Q: What does r²SCAN+rVV10 give for Ag2AuSiSe4 (space group I-42m)?
A: The principal EFG component Vzz at the Au site is 11.5 ×10²¹ V/m², the ηQ(Au) is 0.00, the magnitude of the Au quadrupole coupling constant is 153 MHz and the highest ν_NQR(Au) is 76.4 MHz.

Task: estimate the r²SCAN with HSE06 band edges result for the vanadium self-interstitial in BiVO4 (space group Pbcn, #60) (remark: further charges may be stable).
Answer: Ec − ε(2+/+) 0.73 eV

Q: What does r²SCAN with spin–orbit coupling give for V2CrRh9 (space group P4/mmm)?
A: The MCA constant is 0.15 MJ/m³ and the MCA energy is 0.15 meV per magnetic atom.

Q: What does r²SCAN shifted to the HSE06 gap give for Rb2Li2SrF7 (space group C2/m, #12)?
A: The direct optical absorption coefficient α at λ = 589 nm is 13 per μm.

Task: estimate the r²SCAN with HSE06 band edges result for F on O's site in Mg2OSe (space group Pmmn) (in the growth that favours it most).
Answer: defect formation energy with EF halfway between the VBM and CBM 0.05 eV

Q: What does HSE06+D3 give for LiI (space group Fm-3m, #225) (remark: without LO-TO splitting)?
A: The highest optical phonon frequency at Γ is 174 cm⁻¹.
In the lab, LiI (Fm-3m) shows a highest zone-centre phonon of 144 cm⁻¹ (film, far-infrared transmission).

Task: estimate the r2SCAN result for the 193Ir Mössbauer spectrum of CaTaIr2 (space group P4/mmm, #123).
Answer: iridium quadrupole splitting Δ -1.14 mm/s, principal EFG component Vzz at the Ir site -7.42 ×10²¹ V/m² and ηQ(Ir) 0.00

Task: estimate the r²SCAN with spin–orbit coupling result for InAl2CrS6 (space group C2/c, #15).
Answer: m_orb(Cr) for M ∥ [1 0 −4] -0.018 μ_B and m_orb(Cr) for M ∥ b -0.019 μ_B